hybrid DFT (HSE06) run on enargite (Cu3AsS4) finished: calculated Eg^dir = 1.29 eV, density = 4.43 g/cm^3, decomposition energy (negative if stable) = -34 meV atom⁻¹ [measured: smallest direct gap 1.44 eV (optical and photocurrent spectra), density 4.5 g/cm³ (enargite)]